Formula, Symmetry, Case, Functional, Remark, Calculated band gap [eV], experiment
wurtzite CdS, P63mc, at 3 GPa, DFT-LDA, -, 0.93, CdS (P63mc) at ambient pressure: band gap 2.5 eV
Ti₂TaWN₄, P3m1, biaxially strained by -1.5% in the (0001) plane, SCAN, -, 0.00, -
Pb2Hg2S3Se, P3m1, at 3 GPa, DFT (PBEsol), -, 0.29, -
Si5C4Sn, R3m, at 15 GPa, GFN1-xTB (tight binding), -, 0.00, -
In2GaAl3S9, -, sheet, HSEsol, -, 2.51, -
BaTi₂SnS₆, P4/mmm, lattice fixed to that of PbTi₂SnS₆, DFT (PBEsol), -, 0.00, -
wurtzite HgSe, -, -, DFT-LDA, -, 0.00, HgSe (F-43m): band gap 0.0 eV (zero-gap material)
SiC₇, P4̄3m, biaxially strained by +0.8% in the (001) plane, HSE06 hybrid DFT, -, 3.53, -
AgNbO₃, Pm3̄m, lattice fixed to that of NaNbO₃, r2SCAN meta-GGA, -, 1.79, "unstrained AgNbO3 (Pbcm): band gap 2.8 eV (polycrystal, UV-vis absorption)"
Ca2ZrSnO6, P4/mmm, on the lattice of Sr2ZrSnO6, HSE06@PBE, -, 4.22, -
Ge3Si3N8, R3, -, DFT (PBE), -, 3.32, -
SnGe₇, Cm, biaxially strained by -2% in the (001) plane, DFT (PBE), -, 0.00, "SnGe7 (alloy, Fd-3m): band gap 0.49 eV (film, 4 K, photoluminescence peak)"
W₂Mo₂Se₇Te, Pm, biaxially strained by -1% in the (001) plane, GFN1-xTB (tight binding), -, 0.89, -
ZnGeO₂, P4mm, -, rev-vdW-DF2, doubtful: the gap is so narrow that the bands may be crossed or inverted, 0.10, -
InGaAlP₃, P3m1, biaxially strained by +2% in the (0001) plane, HSE06@PBE, -, 1.75, -
TiMoS₃Se, P3m1, under uniaxial strain of -1% in the [112̄0] direction, DFT (PBE), -, 0.00, -
Ag₅NiSn₂, Pmm2, at 12 GPa, DFT-LDA, -, 0.00, -
BiGaTe₃, -, freestanding sheet, WC, doubtful: the gap is so narrow that the bands may be crossed or inverted, 0.14, -
WMoPt₂, Pm, under uniaxial strain of +3% in the [001] direction, DFT (PBE), -, 0.00, -
GeBi4Te7, P-3m1, at 2 GPa, LDA (VWN), -, 0.30, "GeBi4Te7 (layered, alternating Bi2Te3 quintuple and GeBi2Te4 septuple layers, PbBi4Te7 type, P-3m1) at ambient pressure: band gap 0.17 eV (single crystal, 23 K, ARPES)"
AgInAsCl, P3m1, -, GW (G0W0 from PBE), -, 0.87, -
SnGeO4, Cmmm, -, PBE+D3(BJ), -, 0.58, -
Li₂ZrSeO₆, R3̄, lattice fixed to that of Li₂ZrTeO₆, HSE06@PBE, -, 3.65, -
InGaAl₂N₄, P4̄2m, -, DFT (PBEsol), -, 1.84, -
WS2, P63/mmc, +3% biaxial strain in the (0001) plane, DFT (PBEsol), -, 0.62, "unstrained WS2 (2H, P63/mmc): band gap 1.3 eV (indirect)"
Au₂Cl₃, R3̄c, -, WC, -, 0.00, -
cubic SrTiO₃, -, "-3.6% biaxial strain in (110), no Poisson relaxation", HSEsol, -, 3.20, unstrained SrTiO3 (Pm-3m): band gap 3.2 eV (bulk)
Be2ZnF6, C222, +1.6% biaxial strain in the (001) plane, r2SCAN meta-GGA, -, 6.66, -
Ba₂ScGaO₄F₂, I4/mmm, -, mBJ, -, 4.99, -
InGaTe₂, I222, -, r2SCAN meta-GGA, -, 0.18, -
chalcopyrite CdSnP2, I-42d, -, HSEsol, -, 1.11, band gap 1.14 eV
LaCu₂Sn₂, P4/nmm, under uniaxial strain of +1.5% in the [001] direction, r2SCAN meta-GGA, -, 0.00, -